{"compound": "β-GeTe", "system": "at 4 GPa", "method": "PET-OMat-S (machine-learned potential)", "mean atomic volume [Å3/atom]": 25.1, "measured": "GeTe (Fm-3m) at ambient pressure: volume = 26.81 Å³/atom (diffraction)"}